Crystal, Space group, Case, Method, Net magnetic moment [μB per atom], experimental value
Fe7Pt, I4/mmm, -, PBEsol+SOC, 2.29, -
Tl4MnSnF12, R-3m, -, optB88-vdW, 0.17, -
Li4MnTe4, I-42m, -, PBEsol+SOC, 0.34, -
Fe3In4, C2/m, at 8 GPa, PBEsol, 0.00, -
Fe2Co5Ni5, C2/m, -0.5% biaxial strain parallel to (010), r2SCAN, 1.52, -
Co4Cu, I4/m, -, PBEsol, 1.29, -
fct CoPt, -, +4.5% biaxial strain parallel to (001), rSCAN, 1.26, unstrained CoPt (P4/mmm): net moment = 1.2 μB/atom
Mn5Fe2Co3, P4/mmm, -, LDA, 1.82, -
SrMnIn3, Pm-3m, +2% uniaxial strain along [001], vdW-DF-cx, 0.00, -
MoMnGaC, P-3m1, -, PBEsol, 0.54, -
pyrochlore Y2Mo2O7, -, +2% biaxial strain parallel to (001), r2SCAN, 0.36, -
MnZnS2, P3m1, "AFM, alternating (0001) planes", PBEsol, 0.00, -